Relaxed structures from a DFT study of C on O's site in HfO2 (P21/c)

They can include metastable forms and reference structures, such as a clean host or a free molecule. Learned potentials proposed many of the starting structures, and made any amorphous part.

A periodic cell (CHf24O47, charge +6), relaxed in r2SCAN with forces of up to 0.39 eV/Å left:
72
Lattice="5.9776 -5.1817 -5.2301 5.9776 5.1817 -5.2301 3.3847 0 10.4407" pbc="T T T"
O 8.596 0.929 -7.093
Hf 10.218 -0.24 -6.763
Hf 7.293 -2.808 -6.288
Hf 7.323 2.332 -6.306
O 9.009 -1.74 -6.015
O 10.966 1.259 -5.304
O 11.315 -1.324 -5.159
O 6.183 3.862 -5.154
O 6.214 -1.302 -5.112
O 8.071 1.639 -4.475
O 8.051 -3.588 -4.348
Hf 9.675 -2.385 -4.16
Hf 9.771 2.689 -4.184
Hf 11.88 0.048 -3.678
Hf 6.849 0.201 -3.733
O 8.527 -0.913 -3.395
O 5.533 -3.894 -2.697
O 5.196 1.297 -2.749
O 10.373 1.271 -2.718
O 5.721 -1.314 -2.542
O 10.862 -1.345 -2.55
O 5.812 3.797 -2.533
O 12.758 0.862 -1.949
O 2.482 0.856 -1.829
O 7.58 0.937 -1.848
Hf 14.471 -0.187 -1.618
Hf 4.148 -0.245 -1.53
Hf 9.262 -0.203 -1.542
Hf 6.213 2.277 -1.167
O 7.675 -4.897 -1.082
Hf 6.313 -2.604 -1.148
Hf 11.593 2.28 -1.125
O 8.139 -1.817 -0.826
O 3.01 -1.701 -0.726
C 8.189 -4.255 -0.103
O 4.842 1.204 -0.118
O 9.977 1.228 -0.101
O 5.391 -1.277 0.054
O 10.499 -1.294 0.074
O 7.246 1.808 0.613
O 7.444 -3.631 0.75
O 12.352 1.655 0.712
Hf 9.081 -2.195 1.202
Hf 8.983 2.688 1.177
Hf 0.822 0.068 1.402
Hf 6.141 0.264 1.418
Hf 11.204 0.219 1.521
O 7.742 4.277 1.674
O 12.866 -0.922 1.8
O 7.787 -0.838 1.751
O 2.547 -1.032 2.005
O 9.579 -3.799 2.484
O 4.468 1.3 2.51
O 9.604 1.313 2.529
O 5.092 -1.427 2.572
O 10.046 3.835 2.688
O 10.089 -1.284 2.761
O 6.795 0.916 3.29
Hf 3.71 -0.304 3.409
Hf 8.465 -0.219 3.73
Hf 5.707 2.469 4.043
O 7.326 3.469 4.343
O 7.265 -1.709 4.411
O 9.117 -3.979 5.081
O 9.094 1.232 5.109
O 4.262 -1.32 5.157
O 3.507 1.123 5.152
O 6.128 1.675 5.887
Hf 8.051 -2.414 6.261
Hf 7.987 2.747 6.267
Hf 5.175 0.135 6.831
O 6.799 -0.965 7.041

A periodic cell (CHf24O47, charge +5, atomic moments summing to 0.7 μB), relaxed in r2SCAN with forces of up to 0.21 eV/Å left:
72
Lattice="5.9776 -5.1817 -5.2301 5.9776 5.1817 -5.2301 3.3847 0 10.4407" pbc="T T T"
O 8.457 0.872 -7.058
Hf 10.141 -0.223 -6.785
Hf 7.288 2.367 -6.315
O 8.985 -1.779 -5.995
O 10.731 1.284 -5.306
O 11.387 -1.199 -5.211
O 6.269 -1.258 -5.137
O 6.164 3.893 -5.145
O 7.934 1.814 -4.339
Hf 9.911 -2.2 -4.241
Hf 9.66 2.822 -4.117
Hf 6.869 0.184 -3.702
Hf 12.043 0.239 -3.734
O 7.986 -3.313 -3.567
O 8.709 -0.704 -3.543
O 5.303 1.328 -2.68
O 10.439 1.359 -2.707
O 5.442 -3.932 -2.615
O 11.001 -1.315 -2.588
O 5.748 -1.334 -2.521
O 5.803 3.836 -2.537
C 8.58 -3.325 -2.354
O 12.814 0.947 -1.918
O 7.587 0.702 -1.71
O 2.448 0.887 -1.724
Hf 14.449 -0.228 -1.556
Hf 9.433 -0.108 -1.646
O 8.268 -2.352 -1.479
Hf 4.154 -0.161 -1.524
Hf 6.461 2.331 -1.097
Hf 6.144 -2.726 -1.043
O 3.009 -1.704 -0.757
O 8.156 3.473 -0.829
O 10.045 1.247 -0.131
O 10.289 -1.307 0.004
O 4.833 1.281 -0.011
O 5.32 -1.261 0.078
O 7.22 -3.508 0.547
O 12.403 1.647 0.759
O 7.181 1.738 0.786
Hf 8.94 -2.518 1.069
Hf 8.902 2.783 1.096
Hf 6.115 0.153 1.447
Hf 0.789 0.024 1.472
Hf 11.109 0.219 1.487
O 7.733 -0.928 1.608
O 12.798 -0.916 1.821
O 7.761 4.329 1.782
O 2.576 -0.762 1.912
O 9.536 -3.834 2.496
O 9.524 1.312 2.473
O 4.938 -1.302 2.704
O 9.983 -1.326 2.659
O 3.975 1.568 2.718
O 10.033 3.837 2.729
O 6.59 0.851 3.322
Hf 8.443 -0.166 3.667
Hf 3.508 -0.372 3.805
Hf 10.608 -2.709 4.014
Hf 5.65 -2.823 4.152
Hf 5.592 2.424 4.203
O 7.338 -1.694 4.419
O 7.251 3.493 4.433
O 9.305 -3.912 5.145
O 9.063 1.231 5.088
O 4.01 1.15 5.174
O 4.548 -1.333 5.357
O 6.283 1.723 6.042
Hf 8.071 -2.357 6.287
Hf 8.01 2.755 6.318
Hf 5.149 0.162 6.784
O 6.857 -0.881 7.046

A periodic cell (CHf24O47, charge +6), relaxed in r2SCAN with forces of up to 0.59 eV/Å left:
72
Lattice="5.9776 -5.1817 -5.2301 5.9776 5.1817 -5.2301 3.3847 0 10.4407" pbc="T T T"
O 8.608 0.959 -7.075
Hf 10.228 -0.209 -6.75
Hf 7.327 -2.772 -6.3
Hf 7.333 2.377 -6.317
O 9.025 -1.698 -6.008
O 10.824 1.389 -5.23
O 6.217 3.93 -5.167
O 6.236 -1.258 -5.105
O 11.311 -1.196 -5.109
O 8.051 -3.507 -4.365
O 8.023 1.774 -4.407
Hf 9.705 -2.374 -4.152
Hf 9.689 2.877 -4.135
Hf 6.865 0.245 -3.726
Hf 11.58 0.243 -3.586
O 8.569 -0.848 -3.378
O 5.273 1.352 -2.745
O 5.616 -3.886 -2.607
O 10.252 1.388 -2.632
O 5.73 -1.288 -2.518
O 10.844 -1.297 -2.484
O 5.857 3.85 -2.519
O 12.771 0.948 -2.082
O 2.468 0.913 -1.864
O 7.575 0.918 -1.769
Hf 4.148 -0.151 -1.554
Hf 9.215 -0.238 -1.477
Hf 14.493 -0.128 -1.537
Hf 6.264 -2.58 -1.081
Hf 6.309 2.366 -1.139
O 8.112 -1.893 -0.785
O 2.981 -1.599 -0.71
O 7.962 4.259 -0.714
O 10.023 1.222 -0.09
O 4.891 1.306 -0.141
O 10.483 -1.276 0.103
O 5.356 -1.197 0.083
O 7.326 -4.17 0.297
C 7.713 4.958 0.345
O 12.406 1.622 0.704
O 7.287 1.848 0.696
Hf 9.076 -2.35 1.086
Hf 9.103 2.587 1.129
Hf 0.862 0.117 1.407
Hf 6.161 0.279 1.44
Hf 11.239 0.166 1.527
O 7.772 4.384 1.49
O 7.777 -0.933 1.728
O 12.917 -0.897 1.829
O 2.602 -0.787 2.027
O 9.52 -3.866 2.428
O 4.528 1.348 2.452
O 9.651 1.268 2.507
O 5.09 -1.356 2.644
O 10.092 -1.353 2.707
O 9.944 3.837 2.673
O 6.822 0.893 3.323
Hf 3.784 -0.187 3.574
Hf 8.504 -0.237 3.696
Hf 5.656 -2.838 4.14
Hf 5.664 2.406 4.106
O 7.301 3.549 4.316
O 7.31 -1.699 4.439
O 9.124 -3.931 5.088
O 4.064 1.233 5.063
O 9.141 1.26 5.068
O 4.474 -1.342 5.256
O 6.353 1.711 5.958
Hf 8.06 -2.355 6.284
Hf 8.053 2.779 6.256
Hf 5.174 0.21 6.715
O 6.801 -0.94 7.05

A periodic cell (CHf24O47, charge +6), relaxed in r2SCAN with forces of up to 0.31 eV/Å left:
72
Lattice="5.9776 -5.1817 -5.2301 5.9776 5.1817 -5.2301 3.3847 0 10.4407" pbc="T T T"
O 8.579 0.92 -7.112
Hf 10.208 -0.245 -6.786
Hf 7.306 -2.798 -6.292
Hf 7.309 2.329 -6.322
O 9.013 -1.75 -6.032
O 10.886 1.254 -5.324
O 11.294 -1.306 -5.167
O 6.217 -1.297 -5.12
O 6.192 3.883 -5.137
O 8.052 1.66 -4.483
O 8.056 -3.585 -4.342
Hf 9.685 -2.396 -4.164
Hf 9.75 2.754 -4.19
Hf 11.767 0.145 -3.734
Hf 6.855 0.195 -3.736
O 8.553 -0.894 -3.416
O 5.208 1.282 -2.764
O 5.51 -3.915 -2.692
O 10.373 1.315 -2.734
O 10.889 -1.33 -2.582
O 5.739 -1.352 -2.542
O 5.796 3.768 -2.535
O 12.754 0.746 -1.986
O 2.481 0.855 -1.851
O 7.586 0.932 -1.818
Hf 4.168 -0.27 -1.556
Hf 9.264 -0.238 -1.551
Hf 14.518 -0.107 -1.505
Hf 6.217 2.279 -1.157
O 7.669 -4.759 -1.143
Hf 6.386 -2.708 -1.134
O 8.176 -1.819 -0.848
O 2.964 -1.664 -0.729
O 4.856 1.188 -0.12
O 9.98 1.202 -0.117
O 5.394 -1.317 0.03
O 10.511 -1.325 0.043
C 8.092 -4.626 0.184
O 12.357 1.631 0.677
O 7.231 1.898 0.68
O 7.343 -3.593 0.767
O 7.895 4.614 0.943
Hf 9.042 -2.262 1.133
Hf 9.048 2.623 1.078
Hf 6.12 0.217 1.43
Hf 0.849 0.06 1.462
Hf 11.205 0.176 1.498
O 7.8 -0.836 1.706
O 12.879 -0.93 1.757
O 2.547 -1.021 2.035
O 9.543 -3.798 2.549
O 4.469 1.325 2.527
O 9.617 1.306 2.491
O 5.074 -1.375 2.557
O 9.898 3.859 2.631
O 10.09 -1.312 2.717
O 6.784 0.864 3.299
Hf 3.671 -0.233 3.479
Hf 8.48 -0.236 3.691
Hf 5.727 2.469 4.019
Hf 5.646 -2.89 4.07
O 7.385 3.433 4.226
O 7.314 -1.763 4.364
O 9.133 -3.97 5.133
O 4.36 -1.4 5.102
O 9.101 1.227 5.08
O 3.511 0.976 5.315
O 6.147 1.684 5.875
Hf 8.003 2.723 6.25
Hf 8.047 -2.411 6.274
Hf 5.138 0.163 6.812
O 6.768 -0.983 7.027

A periodic cell (CHf24O47, charge +5, atomic moments summing to 0.7 μB), relaxed in r2SCAN with forces of up to 0.37 eV/Å left:
72
Lattice="5.9776 -5.1817 -5.2301 5.9776 5.1817 -5.2301 3.3847 0 10.4407" pbc="T T T"
O 8.595 0.956 -7.081
Hf 10.215 -0.219 -6.755
Hf 7.313 -2.778 -6.312
Hf 7.336 2.379 -6.32
O 9.003 -1.698 -6.014
O 10.824 1.365 -5.249
O 6.224 3.926 -5.175
O 6.229 -1.26 -5.104
O 11.278 -1.223 -5.124
O 8.042 -3.51 -4.377
O 8.027 1.767 -4.412
Hf 9.703 -2.379 -4.148
Hf 9.693 2.868 -4.115
Hf 6.863 0.248 -3.718
Hf 11.68 0.217 -3.654
O 8.559 -0.857 -3.384
O 5.284 1.352 -2.74
O 10.306 1.364 -2.669
O 5.619 -3.885 -2.612
O 5.736 -1.295 -2.504
O 10.865 -1.302 -2.509
O 5.826 3.847 -2.536
O 12.781 0.959 -2.058
O 2.477 0.911 -1.859
O 7.607 0.953 -1.788
Hf 14.481 -0.14 -1.568
Hf 4.16 -0.154 -1.548
Hf 9.249 -0.219 -1.507
Hf 6.281 -2.606 -1.065
Hf 6.339 2.395 -1.119
O 8.116 -1.856 -0.811
O 2.993 -1.608 -0.709
O 7.876 4.185 -0.707
O 4.898 1.298 -0.136
O 10.008 1.256 -0.105
O 10.468 -1.253 0.093
O 5.359 -1.224 0.102
O 7.376 -4.11 0.339
C 7.965 5.007 0.384
O 12.396 1.63 0.709
O 7.276 1.809 0.714
Hf 9.043 -2.363 1.057
Hf 9.069 2.622 1.133
Hf 0.859 0.114 1.4
Hf 11.217 0.178 1.514
Hf 6.119 0.269 1.463
O 7.719 4.365 1.557
O 7.739 -0.963 1.744
O 12.89 -0.897 1.822
O 2.583 -0.796 2.02
O 9.538 -3.861 2.419
O 4.488 1.33 2.466
O 9.632 1.28 2.496
O 5.035 -1.344 2.682
O 10.071 -1.349 2.699
O 9.97 3.838 2.672
O 6.823 0.903 3.32
Hf 3.696 -0.201 3.654
Hf 8.497 -0.239 3.689
Hf 5.647 -2.839 4.125
Hf 5.659 2.409 4.09
O 7.304 3.55 4.331
O 7.302 -1.69 4.445
O 4.118 1.288 5.046
O 9.113 -3.933 5.074
O 9.145 1.258 5.067
O 4.489 -1.331 5.272
O 6.372 1.707 5.958
Hf 8.057 -2.356 6.285
Hf 8.053 2.785 6.26
Hf 5.178 0.222 6.713
O 6.811 -0.933 7.052

A periodic cell (CHf24O47, charge +2), relaxed in r2SCAN with forces of up to 0.38 eV/Å left:
72
Lattice="5.9776 -5.1817 -5.2301 5.9776 5.1817 -5.2301 3.3847 0 10.4407" pbc="T T T"
O 8.419 0.825 -7.014
Hf 10.1 -0.277 -6.715
Hf 7.3 2.381 -6.316
O 8.973 -1.837 -5.932
O 10.732 1.233 -5.32
O 6.268 -1.258 -5.143
O 11.344 -1.253 -5.137
O 6.187 3.936 -5.105
O 7.98 1.812 -4.363
Hf 9.852 -2.35 -4.062
Hf 9.714 2.843 -4.132
Hf 6.89 0.207 -3.715
Hf 11.997 0.216 -3.729
O 8.023 -3.324 -3.521
O 8.699 -0.717 -3.516
O 5.236 -3.884 -2.697
O 10.414 1.34 -2.714
O 5.319 1.357 -2.723
O 5.754 -1.32 -2.541
O 10.952 -1.327 -2.524
O 5.784 3.887 -2.485
C 8.082 -3.587 -2.051
O 12.764 0.91 -1.866
O 7.579 0.752 -1.735
O 2.448 0.877 -1.743
Hf 14.443 -0.217 -1.554
Hf 9.388 -0.146 -1.617
Hf 4.192 -0.164 -1.533
O 8.251 -2.296 -1.301
Hf 6.183 -2.8 -1.132
Hf 6.458 2.379 -1.088
O 3.051 -1.725 -0.807
O 8.151 3.53 -0.843
O 10.013 1.277 -0.151
O 4.855 1.282 -0.112
O 10.324 -1.254 0.025
O 5.339 -1.231 0.085
O 7.145 -3.501 0.66
O 12.349 1.68 0.77
O 7.202 1.752 0.774
Hf 8.879 -2.485 0.995
Hf 8.916 2.826 1.054
Hf 6.062 0.217 1.475
Hf 11.105 0.213 1.473
Hf 0.784 0.145 1.56
O 7.76 -0.908 1.663
O 12.788 -0.932 1.84
O 2.572 -0.783 1.825
O 7.739 4.324 1.795
O 9.516 -3.831 2.446
O 9.561 1.335 2.444
O 4.596 1.348 2.479
O 10.039 -1.346 2.641
O 4.943 -1.329 2.689
O 10.031 3.853 2.726
O 6.812 0.858 3.387
Hf 8.492 -0.196 3.643
Hf 3.438 -0.201 3.674
Hf 10.621 -2.719 4.001
Hf 5.606 -2.79 4.127
Hf 5.614 2.354 4.119
O 7.344 -1.723 4.392
O 7.276 3.491 4.42
O 9.298 -3.904 5.128
O 4.061 1.221 5.119
O 9.117 1.244 5.078
O 4.539 -1.269 5.341
O 6.324 1.709 6.021
Hf 8.039 -2.35 6.282
Hf 8.021 2.785 6.3
Hf 5.149 0.195 6.745
O 6.858 -0.861 7.02

A periodic cell (CHf24O47, charge +2), relaxed in r2SCAN with forces of up to 0.38 eV/Å left:
72
Lattice="5.9776 -5.1817 -5.2301 5.9776 5.1817 -5.2301 3.3847 0 10.4407" pbc="T T T"
O 8.481 0.891 -7.048
Hf 10.146 -0.262 -6.745
Hf 7.281 -2.795 -6.295
Hf 7.308 2.382 -6.324
O 8.998 -1.743 -6.01
O 10.765 1.246 -5.295
O 11.319 -1.287 -5.14
O 6.215 -1.246 -5.132
O 6.228 3.952 -5.128
O 7.989 1.79 -4.365
O 7.997 -3.455 -4.348
Hf 9.742 -2.409 -4.127
Hf 9.679 2.863 -4.082
Hf 11.956 0.139 -3.744
Hf 6.864 0.216 -3.713
O 8.604 -0.838 -3.455
O 5.303 -3.853 -2.733
O 10.375 1.295 -2.722
O 5.316 1.364 -2.718
O 5.731 -1.274 -2.556
O 10.937 -1.329 -2.535
O 5.804 3.891 -2.494
O 12.797 0.999 -2.021
O 2.482 0.886 -1.788
O 7.584 0.762 -1.747
Hf 9.36 -0.194 -1.597
Hf 14.434 -0.207 -1.585
Hf 4.18 -0.151 -1.525
Hf 6.059 -2.709 -1.156
C 7.886 -3.733 -1.105
Hf 6.451 2.375 -1.089
O 8.24 -2.25 -1.043
O 3.055 -1.705 -0.766
O 8.145 3.508 -0.815
O 9.997 1.248 -0.152
O 4.857 1.271 -0.105
O 10.378 -1.262 0.073
O 5.325 -1.225 0.144
O 7.396 -3.78 0.36
O 12.333 1.659 0.722
O 7.197 1.705 0.774
Hf 8.97 -2.425 1.084
Hf 8.903 2.793 1.07
Hf 0.82 0.187 1.47
Hf 6.02 0.227 1.513
Hf 11.121 0.214 1.496
O 7.711 -0.974 1.705
O 12.816 -0.902 1.824
O 7.691 4.254 1.808
O 2.559 -0.77 1.911
O 9.554 -3.846 2.476
O 4.456 1.326 2.521
O 9.56 1.318 2.457
O 4.94 -1.357 2.713
O 10.048 -1.35 2.699
O 10.021 3.846 2.719
O 6.8 0.881 3.367
Hf 8.493 -0.214 3.659
Hf 3.452 -0.219 3.781
Hf 5.585 -2.819 4.105
Hf 5.632 2.359 4.132
O 7.279 -1.683 4.402
O 7.266 3.537 4.441
O 9.096 -3.923 5.08
O 9.129 1.261 5.07
O 4.171 1.229 5.167
O 4.513 -1.283 5.346
O 6.397 1.698 6.018
Hf 8.004 -2.35 6.246
Hf 8.046 2.815 6.304
Hf 5.174 0.208 6.754
O 6.828 -0.904 7.048

A periodic cell (CHf48O95, charge +6), relaxed in r2SCAN with forces of up to 0.23 eV/Å left:
144
Lattice="-4.249 10.3634 -5.2171 -4.249 -10.3634 -5.2171 -6.8419 0 10.4537" pbc="T T T"
Hf -7.629 0.101 -9.044
O -8.825 1.264 -7.797
O -8.648 -1.367 -7.716
O -6.812 -4.167 -7.034
Hf -10.266 -0.228 -6.729
Hf -8.178 -2.857 -6.332
Hf -8.196 2.582 -6.274
O -6.309 -6.872 -5.998
O -6.346 3.263 -5.994
O -6.545 -0.913 -5.917
O -4.44 1.226 -5.37
O -4.508 -9.127 -5.314
O -4.486 -3.94 -5.32
O -4.487 6.42 -5.326
O -9.61 1.34 -5.226
O -9.155 -1.228 -5.075
C -6.767 -0.22 -4.859
O -7.136 1.013 -4.9
O -7.233 -3.342 -4.499
O -7.294 6.882 -4.405
Hf -5.575 -7.536 -4.157
Hf -5.416 -2.606 -4.081
Hf -10.768 -2.393 -4.117
Hf -5.414 2.838 -4.121
Hf -5.6 7.962 -4.144
Hf -3.275 -5.03 -3.679
Hf -8.469 -4.942 -3.705
O -6.713 -0.797 -3.713
Hf -3.314 0.209 -3.704
Hf -8.473 5.395 -3.662
Hf -3.322 5.436 -3.689
Hf -8.868 0.227 -3.547
O -6.747 -6.005 -3.44
O -11.867 -0.857 -3.373
O -6.788 4.149 -3.431
O -4.955 1.318 -2.771
O -4.859 -3.9 -2.7
O -10.025 -3.815 -2.72
O -4.944 6.486 -2.715
O -10.199 1.387 -2.646
O -4.507 -6.519 -2.496
O -4.561 -1.355 -2.512
O -9.603 -1.29 -2.451
O -4.407 3.843 -2.514
O -9.563 3.854 -2.499
O -7.707 0.956 -2.031
O -7.697 -4.217 -1.87
O -2.612 -4.388 -1.76
O -12.904 0.862 -1.76
O -2.638 0.858 -1.832
O -7.701 6.038 -1.825
Hf -6.08 -5.356 -1.522
Hf -5.963 -0.139 -1.464
Hf -6.024 4.917 -1.538
Hf -11.228 -0.202 -1.428
Hf -8.905 -2.778 -1.06
Hf -3.771 -2.823 -1.058
Hf -8.9 2.422 -1.071
Hf -3.749 2.387 -1.074
Hf -8.906 7.545 -1.092
O -7.199 -1.624 -0.88
O -7.205 -6.858 -0.787
O -2.091 -1.726 -0.798
O -7.183 3.47 -0.782
O -7.171 8.632 -0.807
O -12.377 -1.671 -0.7
O -10.483 -3.895 -0.098
O -5.359 -3.921 -0.117
O -10.432 1.259 -0.095
O -5.319 1.263 -0.122
O -10.469 6.426 -0.101
O -5.348 6.43 -0.124
O -9.975 -6.421 0.121
O -4.877 -6.429 0.115
O -10.012 -1.259 0.127
O -4.859 -1.244 0.111
O -9.97 3.904 0.119
O -4.858 3.932 0.101
O -8.065 1.667 0.722
O -8.188 -8.639 0.813
O -13.267 -3.452 0.812
O -8.134 -3.457 0.768
O -2.998 1.713 0.8
O -8.165 6.876 0.795
O -13.25 1.634 0.897
Hf -6.546 -7.508 1.106
Hf -11.542 -2.417 1.09
Hf -6.408 -2.382 1.077
Hf -11.538 2.775 1.077
Hf -6.407 2.833 1.098
Hf -9.336 -4.951 1.521
Hf -9.215 0.206 1.453
Hf -4.194 0.217 1.546
Hf -9.33 5.371 1.539
O -7.64 -6.023 1.835
O -7.554 -0.879 1.792
O -2.45 -0.849 1.827
O -7.618 4.282 1.831
O -12.731 4.231 1.873
O -12.73 -0.86 2.028
O -10.889 -3.848 2.522
O -5.777 -3.842 2.499
O -10.845 1.3 2.476
O -5.746 1.35 2.503
O -10.924 6.46 2.523
O -10.418 -6.519 2.743
O -10.265 -1.388 2.697
O -5.264 -1.328 2.73
O -10.409 3.815 2.738
O -5.27 3.892 2.714
O -10.437 8.999 2.721
O -8.57 -4.33 3.416
O -8.578 0.853 3.393
O -3.4 0.926 3.41
O -8.57 6.072 3.407
Hf -11.576 -0.213 3.586
Hf -11.972 -5.39 3.683
Hf -6.866 -5.405 3.718
Hf -6.84 -0.226 3.706
Hf -11.967 4.942 3.71
Hf -6.857 4.984 3.697
Hf -9.669 2.393 4.133
Hf -4.67 2.386 4.131
Hf -9.781 7.521 4.128
Hf -9.785 -7.979 4.16
Hf -9.672 -2.864 4.155
O -8.031 -1.721 4.439
O -8.024 3.484 4.442
O -8.059 -6.914 4.457
O -6.228 1.259 5.106
O -10.906 -1.336 5.295
O -5.72 -1.266 5.339
O -10.851 3.928 5.347
O -10.874 9.079 5.312
O -10.837 -6.451 5.363
O -9.01 -3.502 6.049
O -9.018 1.727 6.04
Hf -7.271 -2.398 6.318
Hf -7.284 2.813 6.328
Hf -5.11 0.213 6.748
O -8.514 -0.918 7.038
O -8.492 4.314 7.062
O -6.679 1.326 7.728
Hf -7.751 -0.231 8.898

A periodic cell (CHf48O95, charge +5, atomic moments summing to 0.7 μB), relaxed in r2SCAN with forces of up to 0.12 eV/Å left:
144
Lattice="-4.249 10.3634 -5.2171 -4.249 -10.3634 -5.2171 -6.8419 0 10.4537" pbc="T T T"
Hf -7.629 0.106 -9.037
O -8.826 1.272 -7.798
O -8.671 -1.358 -7.725
O -6.801 -4.147 -7.03
Hf -10.273 -0.229 -6.73
Hf -8.144 -2.813 -6.306
Hf -8.177 2.558 -6.257
O -6.313 -6.859 -5.991
O -6.335 3.293 -6.017
O -6.601 -0.983 -5.88
O -4.376 1.282 -5.374
O -4.508 -9.117 -5.313
O -4.494 -3.915 -5.314
O -4.482 6.438 -5.324
O -9.608 1.32 -5.242
O -9.187 -1.243 -5.081
C -6.504 -0.165 -4.786
O -7.093 1.078 -4.836
O -7.233 -3.363 -4.476
O -7.293 6.886 -4.402
Hf -5.573 -7.527 -4.153
Hf -5.437 -2.557 -4.069
Hf -10.762 -2.387 -4.119
Hf -5.439 2.828 -4.138
Hf -5.598 7.968 -4.136
Hf -3.281 -5.013 -3.674
Hf -8.467 -4.936 -3.706
Hf -3.309 0.227 -3.702
Hf -8.473 5.399 -3.662
Hf -3.328 5.446 -3.679
O -6.775 -0.814 -3.613
Hf -8.775 0.208 -3.6
O -6.746 -6.005 -3.433
O -11.88 -0.873 -3.366
O -6.792 4.157 -3.431
O -4.937 1.327 -2.77
O -4.871 -3.881 -2.702
O -10.026 -3.814 -2.723
O -10.147 1.369 -2.666
O -4.934 6.499 -2.71
O -4.498 -6.518 -2.485
O -9.588 -1.288 -2.46
O -4.53 -1.345 -2.508
O -4.414 3.849 -2.509
O -9.566 3.855 -2.492
O -7.697 0.966 -1.991
O -7.706 -4.231 -1.855
O -2.613 -4.373 -1.759
O -12.881 0.877 -1.766
O -2.627 0.873 -1.825
O -7.699 6.045 -1.831
Hf -6.076 -5.359 -1.522
Hf -5.978 -0.145 -1.488
Hf -6.015 4.931 -1.536
Hf -11.199 -0.195 -1.447
Hf -8.907 -2.774 -1.065
Hf -3.775 -2.814 -1.056
Hf -8.897 2.412 -1.075
Hf -3.756 2.393 -1.076
Hf -8.911 7.547 -1.095
O -7.195 -1.637 -0.867
O -7.192 -6.868 -0.786
O -2.09 -1.72 -0.796
O -7.189 3.486 -0.776
O -7.192 8.642 -0.81
O -12.368 -1.65 -0.692
O -10.483 -3.887 -0.094
O -5.357 -3.928 -0.112
O -10.439 1.264 -0.091
O -5.322 1.268 -0.131
O -10.472 6.431 -0.099
O -5.335 6.44 -0.126
O -9.963 -6.414 0.125
O -4.866 -6.445 0.124
O -10.008 -1.253 0.137
O -4.863 -1.245 0.112
O -9.976 3.911 0.127
O -4.862 3.938 0.106
O -8.084 1.673 0.738
O -8.177 -8.645 0.811
O -8.135 -3.456 0.773
O -13.26 -3.446 0.813
O -3.002 1.725 0.804
O -8.16 6.87 0.783
O -13.258 1.65 0.901
Hf -6.528 -7.526 1.113
Hf -11.547 -2.392 1.107
Hf -6.416 -2.373 1.079
Hf -11.538 2.776 1.093
Hf -6.418 2.834 1.095
Hf -9.326 -4.949 1.525
Hf -9.247 0.215 1.481
Hf -4.201 0.225 1.535
Hf -9.328 5.377 1.538
O -7.633 -6.035 1.836
O -7.578 -0.881 1.804
O -2.463 -0.842 1.817
O -7.622 4.28 1.841
O -12.724 4.253 1.867
O -12.749 -0.851 2.04
O -10.879 -3.841 2.522
O -5.779 -3.839 2.5
O -10.874 1.294 2.498
O -5.753 1.353 2.499
O -10.916 6.472 2.524
O -10.31 -1.368 2.73
O -5.275 -1.322 2.726
O -10.406 3.822 2.743
O -5.272 3.891 2.716
O -10.431 9.008 2.727
O -10.417 -6.511 2.753
O -8.568 -4.325 3.421
O -8.567 0.876 3.396
O -3.409 0.927 3.404
O -8.562 6.088 3.404
Hf -11.973 -5.376 3.695
Hf -6.867 -5.407 3.723
Hf -11.642 -0.217 3.67
Hf -6.842 -0.219 3.706
Hf -11.963 4.954 3.715
Hf -6.85 4.993 3.7
Hf -9.664 2.406 4.135
Hf -4.665 2.388 4.131
Hf -9.769 7.534 4.134
Hf -9.779 -7.977 4.165
Hf -9.679 -2.854 4.158
O -8.031 -1.715 4.44
O -8.058 -6.912 4.463
O -8.021 3.511 4.463
O -6.222 1.268 5.108
O -10.868 -1.327 5.313
O -5.721 -1.26 5.34
O -10.873 9.088 5.315
O -10.836 -6.436 5.368
O -10.859 3.946 5.358
O -8.989 1.734 6.049
O -9.006 -3.494 6.052
Hf -7.271 -2.389 6.321
Hf -7.278 2.827 6.338
Hf -5.106 0.217 6.753
O -8.503 -0.904 7.042
O -8.492 4.325 7.076
O -6.666 1.332 7.735
Hf -7.749 -0.224 8.904
